{"compound": "GaAl3N4", "space_group": "P-43m, #215", "system": "Se_{N} defect, substituted fraction x = 1/16", "method": "HSEsol", "calculated widest gap near the Fermi level [eV]": 2.748, "calculated gap between filled and empty levels [eV]": 0.000, "measured": "Al0.75Ga0.25N (alloy, wurtzite, P63mc): band gap 5.25 eV (film, 300 K, deep-UV photoluminescence)"}
{"compound": "GeSi3C4", "space_group": "P3m1", "system": "neutral C vacancy (site 4 of 4), 32-atom cell", "method": "GFN1-xTB (tight binding)", "remark": "doubtful", "calculated widest gap near the Fermi level [eV]": 0.445}
{"compound": "Cd2SeTe", "space_group": "R3m, #160", "method": "PBE0", "calculated widest gap near the Fermi level [eV]": 1.963, "calculated gap between filled and empty levels [eV]": 1.963}
{"compound": "sodium selenate", "space_group": "Fddd, #70", "system": "neutral Na_{Se} defect, supercell of 28 atoms", "method": "DFT-PBEsol", "calculated widest gap near the Fermi level [eV]": 2.404, "calculated gap between filled and empty levels [eV]": 0.000}
{"compound": "NaSrIn3P4", "space_group": "P-43m", "method": "DFT (r2SCAN)", "calculated widest gap near the Fermi level [eV]": 0.637, "calculated gap between filled and empty levels [eV]": 0.637}
{"compound": "BaZrO3", "space_group": "Cmmm", "system": "neutral Ba-on-Zr antisite, under +0.8% of biaxial strain in the (110) plane, 30-atom cell", "method": "DFT-PBE", "calculated widest gap near the Fermi level [eV]": 3.232, "calculated gap between filled and empty levels [eV]": 3.232, "measured": "undoped BaZrO3 (cubic perovskite, Pm-3m): band gap 5.3 eV"}
{"compound": "GeSiC2", "space_group": "R3m, #160", "system": "neutral Ge_{C} defect (next to 1 Ge and 3 Si), supercell of 28 atoms", "method": "HSE06@PBE", "calculated widest gap near the Fermi level [eV]": 2.054, "calculated gap between filled and empty levels [eV]": 2.054}
{"compound": "InAlO3", "space_group": "R3c, #161", "system": "neutral V_{Al} defect, supercell of 40 atoms", "method": "DFT (LDA)", "calculated widest gap near the Fermi level [eV]": 2.168, "calculated gap between filled and empty levels [eV]": 0.000}
{"compound": "Ge3Si3N8", "space_group": "Imm2", "method": "DFT (LDA)", "calculated widest gap near the Fermi level [eV]": 2.143, "calculated gap between filled and empty levels [eV]": 2.143}
{"compound": "CuPt-ordered InGaAs2", "system": "neutral As_{Ga} defect, supercell of 28 atoms", "method": "DFT (r2SCAN)", "calculated widest gap near the Fermi level [eV]": 0.666, "calculated gap between filled and empty levels [eV]": 0.666, "measured": "undoped Ga0.5In0.5As (alloy, F-43m): band gap 0.75 eV"}
{"compound": "A-lanthanum oxide", "method": "hybrid DFT (HSE06)", "calculated widest gap near the Fermi level [eV]": 5.270, "calculated gap between filled and empty levels [eV]": 5.270, "measured": "band gap 6.0 eV (approximate)"}
{"compound": "GeSiO4", "space_group": "C2221, #20", "system": "P_{O} defect (site 1 of 2), substituted fraction x = 1/16", "method": "WC", "calculated widest gap near the Fermi level [eV]": 1.641, "calculated gap between filled and empty levels [eV]": 1.327}
{"compound": "Sb2SeTe2", "space_group": "P1, #1", "method": "PBE0@PBE", "calculated widest gap near the Fermi level [eV]": 1.208, "calculated gap between filled and empty levels [eV]": 1.208, "measured": "Sb2SeTe2 (R-3m): band gap 0.34 eV (296 K, optical transmission)"}
{"compound": "SnGeO4", "space_group": "Cmmm, #65", "method": "DFT-PBEsol", "calculated widest gap near the Fermi level [eV]": 0.968, "calculated gap between filled and empty levels [eV]": 0.968}
{"compound": "W2Mo2SSe7", "space_group": "P3m1, #156", "system": "neutral S_{i} defect, supercell of 36 atoms", "method": "PBE0@PBE", "calculated widest gap near the Fermi level [eV]": 1.425, "calculated gap between filled and empty levels [eV]": 1.425}
{"compound": "In2Ga5P5As2", "space_group": "Cm, #8", "method": "PBE+D3(BJ)", "calculated widest gap near the Fermi level [eV]": 0.454, "calculated gap between filled and empty levels [eV]": 0.454}